We ran MACE-MPA-0 (machine-learned potential) on AgCu6Ge [P-6m2] and found that its volume is 13.2 Å³/atom.

We ran hybrid DFT (HSE06) on Pt2Si2S3O3 [Cm] (remark: doubtful: it includes the strain energy of another functional's geometry) and found that its formation energy is -1.16 eV/atom.

We ran DFT (r2SCAN) on Ca6ZrSe8 [Fm-3m] and found that its lowest optical phonon at the zone centre (negative if imaginary) is 78.55 cm⁻¹, its mean electronic relative permittivity is 5.350, its long-wavelength refractive index (mean over directions) is 2.313 and its birefringence (extraordinary less ordinary index) is 0.000.

When Ac4N2Se3 [C2/m] is calculated with DFT (r2SCAN), the volume is 29.7 Å³/atom.

We ran PET-MAD-S 1.6 (machine-learned potential) on Li2InCl3 [Immm] and found that its lowest optical phonon at the zone centre (negative if imaginary) is -26.16 cm⁻¹.

We ran rVV10 on PbPtS3Te [P3m1] and found that its elastic constant C33 is 44.57 GPa, its elastic constant C44 is 3.58 GPa and its Poisson's ratio (Hill average) is 0.374.

We ran DFT (r2SCAN) on Mg3STe2 [Imm2] and found that its volume is 29.6 Å³/atom.

When NbMnCoGa [F-43m] is calculated with SG4, the theoretical band gap is 0.00 eV.

We ran DFT (PBEsol) on Eu2Cu2In [Immm] and found that its density is 8.180 g/cm³, its mean distance to the nearest neighbour is 2.760 Å, its lattice constant a is 4.414 Å, its lattice constant b is 5.748 Å, its lattice constant c is 8.734 Å and its mean distance from the Eu site to its 15 nearest neighbours is 3.364 Å.

When ScAuO2 [P63/mmc] (+1% biaxial strain in the (0001) plane) is calculated with PET-OMat-S (machine-learned potential), the energy relative to the unstrained cell is 1.552 meV/atom and the mean in-plane stress, positive in tension is 1.774 GPa.

We ran optB86b-vdW on Sn2Ge3 [R3m] (remark: doubtful: it includes the strain energy of another functional's geometry) and found that its formation energy is 0.04 eV/atom.

We ran DFT (PBEsol) on In3GaP2Sb2 [Cm] (remark: without LO-TO splitting) and found that its highest zone-center phonon is 317 cm-1.

We ran PET-OMAD-S (machine-learned potential) on HfZrO4 [Cmmm] (at 12 GPa) and found that its volume is 11.9 Å³/atom.

As measured, CaTiN2 (Pmmn) has a volume of 13.41 Å³/atom (293 K, diffraction). We ran DFT (r2SCAN) on CaTiN2 [Pmmn] and found that its volume is 13.4 Å³/atom.

We ran hybrid DFT (HSE06) on AlGaSi2O6 [P31m] (remark: doubtful: it includes the strain energy of another functional's geometry) and found that its energy of mixing from GaSiO3 and AlSiO3 in the P-31m structure is -17.86 meV/atom.

We ran hybrid DFT (HSE06) on Cs3Au3P2 [R-3m] and found that its lattice constant a is 6.743 Å, its lattice constant c is 20.36 Å, its density is 6.534 g/cm³, its mean distance to the nearest neighbour is 2.868 Å, its shortest distance from Au to its first shell of neighbours is 2.387 Å and its longest distance from Au to its first shell of neighbours is 2.387 Å.